DFT results

## Mg2CuO3 (space group Immm), -1.6% uniaxial strain along [010]
DFT-PBE results
maximum distance from Mg to its first-shell neighbors: 2.133 Å
mean lateral strain ε_lat: 0.651 %

## Sr2H2ClBr (space group P4mm), +4.5% shear strain between [110] and [001]
rev-vdW-DF2 results
calculated Eg^dir: 3.925 eV

## CrTaNbC3 (space group Amm2), ferromagnetic configuration
DFT (r2SCAN) results
maximum site-projected spin moment: 2.385 μB

## ordered Si0.5Ge0.5O2 (space group P21212)
DFT-PBE results
V/N: 8.7 Å^3/atom

## GaB5N3P3 (space group P-6m2), external pressure of 1.5 GPa
DFT (LDA) results
me*: 0.34 m₀

## Pt4Mn3Al (space group Im-3m), in the unit cell of Ni4Mn3Al
DFT-PBE results
mean density of states in a window of roughly ±0.2 eV centred on EF: 1.029 states/eV per atom
spin polarisation in the vicinity of the Fermi level: -41.30 %
maximum site-projected spin moment: 3.125 μB

## Ni4Bi3Sb (space group P-6m2), -3% uniaxial strain along [1-100]
DFT-PBEsol results
V/N: 18.2 Å^3/atom

## ordered W0.75Mo0.25Te2, ultrathin sheet
PW91 results
VBM depth below vacuum: 4.81 eV

## ferroelectric LiNbO3, +1.5% biaxial strain in (0001), no Poisson relaxation
hybrid DFT (HSE06) results
calculated Eg^dir: 4.897 eV
lab value: unstrained LiNbO3 (R3c): smallest direct gap 3.9 eV (single crystal, 298 K, direct transition)

## In2GaSb3 (space group P-3m1)
MACE-MPA-0 (machine-learned potential) results
elastic stiffness c44: 32.63 GPa

## Gd8CoAl3 (space group P63mc)
PBE+U results
lattice parameter along the a axis: 10.38 Å
lattice parameter c: 6.883 Å

## ZrGeO4 (space group Cmmm)
MACE-MPA-0 (machine-learned potential) results
bulk elastic modulus: 196 GPa
lab value: ZrGeO4 (I41/a): bulk modulus 238 GPa

## HfGe2SiO8 (space group Cmm2)
DFT (LDA) results
lowest zone-centre optic mode frequency (negative when imaginary): 70.26 1/cm

## ordered Sc0.5Ga0.5N (space group R-3m)
PBE0 results
calculated Eg^dir: 4.652 eV

## NaInO2 (space group R-3m)
PET-OMat-S (machine-learned potential) results
remark: without LO-TO splitting
highest Γ-point phonon frequency: 520 1/cm

## MgZn5O6 (space group Cm), -1% uniaxial strain along [100]
DFT-PBEsol results
me*: 0.18 m₀

## CaMg2Bi2 (space group P-3m1)
DFT-PBEsol results
elastic stiffness c13: 21.48 GPa
elastic stiffness c33: 62.26 GPa
elastic stiffness c44: 26.16 GPa
Poisson's ratio νH in the Hill approximation: 0.241
vL (polycrystal): 3.508 km/s
polycrystalline shear wave velocity: 2.050 km/s

## CoRh2O4 (space group Fd-3m), +2% biaxial strain in the (001) plane, other dimensions held
mBJ results
maximum site-projected spin moment: 2.762 μB
lab value: unstrained CoRh2O4 (cubic spinel, Fd-3m): ordered moment 3.11 μB (for Co, 4 K, neutron powder diffraction)

## GeHf2N4 (space group R3m)
SevenNet-0 (machine-learned potential) results
heat of formation: -1.09 eV/atom

## ordered NiGe0.5Si0.5 (space group Cm)
DFT-PBEsol results
mean density of states in a window of roughly ±0.4 eV centred on EF: 0.280 states/eV per atom

## PdNiGe2 (space group Pmc21), in the unit cell of PdNiSi2
DFT-PBE results
mean density of states in a window of roughly ±0.2 eV centred on EF: 0.256 states/eV per atom

## BaAl2SnO6 (space group I-42m)
MACE-MPA-0 (machine-learned potential) results
lowest zone-centre optic mode frequency (negative when imaginary): -202.8 1/cm

## SnF4 (space group I4/mmm), -1.6% biaxial strain in the (001) plane
r2SCAN+D3(BJ) results
remark: doubtful
hole effective mass (harmonic mean over directions): 2.926 m₀

## ZnO (space group F-43m), -2% biaxial strain in the (111) plane
PBEsol+D3(BJ) results
strain-induced change in total energy: 6.452 meV per atom
average in-plane stress (tensile positive): -4.761 GPa

## GaB2As3 (space group P3m1)
DFT (r2SCAN) results
bulk elastic modulus: 106 GPa

## NaGaF4 (space group I-4m2)
DFT-PBE results
theoretical density: 3.306 g/cc
mean distance to the closest neighbouring atom: 1.938 Å
lattice parameter along the a axis: 7.157 Å
lattice parameter c: 3.308 Å
mean distance between the sodium site and the 8 closest atoms: 2.575 Å

## WCS (space group C2/m), at 5 GPa
DFT (r2SCAN) results
V/N: 11.6 Å^3/atom

## PdCoOS (space group R3m), +2.4% uniaxial strain along [0001]
AM05 results
strain-induced change in total energy: 8.682 meV per atom
uniaxial normal stress (compression negative): 8.940 GPa

## GaAl5As6 (space group Pmm2)
PBE+D3(BJ) results
calculated E_gap: 1.43 eV

## ordered Ge0.5Si2.5N4 (space group Pm), +2.4% biaxial strain in (010), no Poisson relaxation
GFN1-xTB (tight binding) results
calculated Eg^dir: 3.334 eV

## rutile SnO2 (space group P42/mnm), +2.4% shear strain between [100] and [001]
PET-MAD-S 1.6 (machine-learned potential) results
strain-induced change in total energy: 2.120 meV per atom
tangential stress: 2.346 GPa

## RbLuAsI (space group R3m)
DFT-PBE results
hole effective mass (harmonic mean over directions): 0.785 m₀